Calculated properties

We ran r2SCAN+D3(BJ) on Zr substituting for Sn in SnPtSe4 (P2/m) (1 in 4) and found that its substitution energy is -2.54 eV. We ran SevenNet-l3i5 (machine-learned potential) on Cs₂PbSnI₆ (P4/mmm) and found that its elastic constant C44 is 3.08 GPa and its highest zone-centre vibration of the computed cell is 114.6 cm⁻¹. When a Pt substitutional on Fe (PtFe) in LiFeP (P4/nmm) (site fraction 1/8) is calculated with vdW-DF-cx, the density of states within about 0.4 eV of the Fermi level is 0.398 states/eV per atom. We ran WC on Bi substituting for Sn (next to 4 Si) in SnGeSi (P3m1) (1 in 8) and found that its density of states within about 0.4 eV of the Fermi level is 0.205 states/eV per atom. When Si substituting for Sb in zinc-blende GaSb (F-43m) (1 in 16) is calculated with DFT-PBEsol, the lattice constant a is 6.072 Å, the mean distance from the doped site to its 4 nearest neighbours is 2.412 Å and the change in volume per atom is -2.008 %. We ran DFT-PBE on 3C-SiC and found that its shear modulus (Hill average) is 185.0 GPa, its Young's modulus (Hill average) is 430.7 GPa, its elastic constant C11 is 383.1 GPa, its elastic constant C12 is 128.9 GPa, its elastic constant C44 is 238.0 GPa and its Poisson's ratio (Hill average) is 0.164. Experimentally, it has a shear modulus of 191 GPa (β), a Young's modulus of 466 GPa (β, CVD material, approximate value), a C11 of 390 GPa (cubic), a C12 of 142 GPa (zinc blende (3C, beta), quoted earlier experiment), a C44 of 236 GPa and a Poisson's ratio of 0.16 (β, cubic, polycrystal, CVD material). We ran PBE+D3(BJ) on a two-dimensional crystal of Sb₂Te₃ (R3̄m) (layer count 2) and found that its electron affinity is 4.25 eV. When Lu substituting for Y in Ce2YO3 (P-3m1) (1 in 4) is calculated with PET-OMat-S (machine-learned potential), the substitution energy is -0.10 eV. We ran DFT-PBEsol on the ordered ReNi₂Ga₀.₅Al₀.₅ (100) surface (C2/m) (slab thickness = 10.6 Å) and found that its density of states within about 0.2 eV of the Fermi level is 1.197 states/eV per atom. When Bi₂SSeTe (R3m) is calculated with HSE06@PBE, the calculated band gap is 1.29 eV. We ran PBE+D3(BJ) on a two-dimensional crystal of ZrSnS₂Se₂ (P2/m) (thickness 1 layer) and found that its mean distance to the nearest neighbour is 2.619 Å, its height between the outermost atoms is 3.321 Å, its lattice constant a is 3.653 Å and its lattice constant b is 6.540 Å. We ran rev-vdW-DF2 on ordered GeS₀.₂₅Se₀.₇₅ (Pm) and found that its bulk modulus is 30 GPa. We ran DFT-PBEsol on a N substitutional on O (NO) (site 4 of 4) in ordered Rb₀.₅K₀.₅NbO₃ (Amm2) (16.7% N substitution) and found that its mean distance from the doped site to its 2 nearest neighbours is 1.996 Å and its change in volume per atom is 22.09 %. We ran HSE06@PBE on the zinc-blende CdTe (110) surface (slab thickness = 6.8 Å) and found that its electron affinity is 3.39 eV. Measurements on CdTe (F-43m) find an electron affinity of 4.28 eV (p-type). When the hcp Cd (0001) surface (slab thickness = 11.3 Å) is calculated with DFT-PBEsol, the calculated band gap is 0.00 eV. Experiment gives bulk Cd (P63/mmc) a band gap of 0 eV (a metal, no gap). When the Ga₂AlAsSb₂ (100) surface (I4̄m2) (slab thickness = 8.0 Å) is calculated with DFT-PBEsol, the density of states within about 0.2 eV of the Fermi level is 0.496 states/eV per atom.